Calculated properties

crystal & space group & system & method & remark & magnetic moment [μB/atom] & observed \\
\hline
β-chromic arsenate & - & - & PBE+U & - & 0.50 & - \\
HfNb2TiO8 & Cmm2, orthorhombic & ε_biax = +4.5% in the (010) plane, all other strains zero & LDA & - & 0.15 & - \\
ilmenite-type manganese metastannate & - & biaxial ε_∥ = -3%, (0001) plane & LDA & - & 0.00 & - \\
MnV2O6 (manganese(II) metavanadate) & C2/m, monoclinic & at 8 GPa & GGA-PBE & - & 0.56 & - \\
MgCoO2 & P3m1 & - & LDA & not the ground state & 0.66 & - \\
WTi2ReS8 & P-6m2, hexagonal & biaxial ε_∥ = +1.6%, (0001) plane & r²SCAN & - & 0.07 & - \\
Cu2CoSnSe4 (copper cobalt tin selenide) & Fmm2, orthorhombic & sheared by +1.5% between the [100] and [010] axes & WC & - & 0.00 & - \\
rutile chromium(IV) oxide & P42/mnm, tetragonal & ε_[001] = +1.5%, uniaxial & PBEsol+U & - & 0.67 & unstrained CrO2 (P42/mnm): saturation moment per atom = 0.677 μB \\
spinel nickel orthogermanate & - & biaxial ε_∥ = -0.75%, (001) plane & LDA & - & 0.57 & - \\
Li2OsFeN6 & R-3, rhombohedral & at 16 GPa & GGA-PBE & - & 0.02 & - \\
PdCoOTe & R3m, rhombohedral & - & r²SCAN & - & 0.67 & - \\
Gd2RhSi3 & P63/mmc, hexagonal & - & PBE+U & - & 0.00 & - \\
RbLiCrO3 & Cmcm, orthorhombic & - & r²SCAN & - & 0.33 & - \\
Cd3MnTe4 & Pmm2, orthorhombic & - & GGA-PBEsol & - & 0.00 & - \\
Li2MgMn3O8 & R-3m & - & PBE+U & - & 0.64 & Li2MgMn3O8 (P4332): net moment = 0.643 μB/atom (roughly, at 1.8 K, by magnetisation measurements, on a polycrystal) \\
quaternary Heusler CrFeCoGa & F-43m & - & r²SCAN & - & 1.84 & saturation moment per atom = 0.5175 μB (cubic quaternary Heusler, LiMgPdSn type, 8 K, magnetisation isotherm) \\